Q: What does r2SCAN+rVV10 give for Bi3ScS6 (space group R-3)?
A: The volume is 26.1 Å³/atom.

Q: What does r2SCAN+U+rVV10 give for Cr2WO6 (space group Pbcn)?
A: The volume is 10.3 Å³/atom.
In experiments on Cr2WO6 (P42/mnm), the volume is 10.35 Å³/atom (diffraction).